GW (G0W0 from LDA) predicts that Ga2AlP3 in P3m1 has a calculated energy gap of 2.27 eV.
HSE06 predicts that a nanosheet of GeBi2Te4 has an ionization potential (IP) of 5.57 eV.
r2SCAN predicts that L10 FeNi in P4/mmm has a total magnetic moment per atom of 1.76 Bohr magnetons per atom. In experiments on Fe0.5Ni0.5 (alloy, Fm-3m), the saturation moment per atom is 1.69 μB (experimental value quoted from Swartzendruber et al.).
rev-vdW-DF2 predicts that BiZnPbI in P-6m2 has a ρ of 7.235 g cm⁻³, an average nearest-neighbour interatomic distance of 2.864 angstrom, a unit cell dimension a of 3.911 angstrom, a c-axis lattice parameter of 21.09 angstrom and an avg. NN distance at the I site (3 neighbors) of 2.767 angstrom.
SevenNet-l3i5 (machine-learned potential) gives AlInO3 in R3c an elastic modulus C44 of 83.14 GPa, a polycrystalline Poisson's ratio ν (Hill average) of 0.268, an aggregate compressional wave velocity V_P of 6.969 km/s, a polycrystalline shear wave velocity of 3.924 km/s and a θ_D from elastic constants of 592.5 K.
PBE gives Al3Mg in Cmmm (ε_biax = +3% in the (001) plane, all other strains zero) (remark: doubtful) an E(ε) − E(0) of 13.93 meV/atom.
PBEsol predicts that Al2CoRu in P4/mmm (3 GPa) has a (V − V_0)/V_0 of -1.415 %.
SCAN gives a nanosheet of stannous chloride (lattice parameters set to PbCl2 values) a calculated E_g (direct) of 3.455 eV.
MEAM (force field) predicts that CuCo3 in P-3m1 has a V/N of 11.3 Å³ per atom.
PET-OMat-S (machine-learned potential) gives Ni2MnHg in Fm-3m (remark: without LO-TO splitting) a highest Γ-point phonon frequency of 207 cm⁻¹.
r2SCAN+D3(BJ) predicts that ordered ZrSe1.5Te0.5 in P3m1 has a V/N of 27.0 Å³ per atom.
PBE+SOC gives MgCaAsI in Pmm2 a ΔE_f of -0.96 eV atom⁻¹.
HSE06@PBE predicts that ZrHf2S5Se in P3m1 (-0.75% (0001) biaxial strain) has a calculated E_g (direct) of 2.147 eV.
GFN1-xTB (tight binding) gives HfSi2N4 in P21/m (remark: doubtful) a hole effective mass m_h* harmonically averaged over directions of 2.130 m_0.
LDA (VWN) predicts that VKH3 in Pm-3m has a conduction-band effective mass of 0.99 m_0.
PBEsol predicts that Ni3Fe2Mn in P4/mmm (-0.5% (001) biaxial strain) has a near-Fermi-level density of states (DOS, window half-width ≈ 0.2 eV) of 1.015 states/eV per atom, a spin polarization near the Fermi level of 22.48 %, a highest spin magnetic moment among all atomic sites of 2.454 Bohr magnetons, an E(ε) − E(0) of 0.643 meV/atom and an average of the two in-plane principal stresses (tension taken as positive) of -1.699 GPa.